Simulation summary

When NiAs-type BaO (-1% biaxial strain in the (11-20) plane) is calculated with sX-LDA, the calculated minimum vertical band gap is 3.537 eV, the ΔE vs. the undeformed cell is 2.193 meV/atom and the mean biaxial stress (tension positive) is -1.548 GPa. In experiments on unstrained BaO (NaCl type, Fm-3m), the smallest direct gap is 3.98 eV (single crystal, 2 K, direct gap at X point). We ran GFN1-xTB (tight binding) on Ge3Si7 (space group R3m) and found that its polycrystalline transverse sound velocity is 3.721 km/s and its elastic Debye temperature θ<sub>D</sub> is 436.1 K. We ran r2SCAN on ZnLuNO (space group Pmma) and found that its D<sub>calc</sub> is 8.396 g cm⁻³, its avg. NN distance r<sub>NN</sub> is 2.042 Å, its a-axis lattice constant is 4.746 Å, its b lattice parameter is 3.711 Å, its c-axis length is 6.072 Å and its average nearest-neighbor distance at the 5-coordinate Zn site is 2.170 Å. When Ta<sub>2</sub>O<sub>5</sub> (space group Pmmn) (+1.5% uniaxial strain along [010]) is calculated with MN15, the calculated minimum vertical band gap is 6.085 eV. In the lab, unstrained Ta2O5 (Amm2) shows a band gap of 4.0 eV (powder, diffuse reflectance).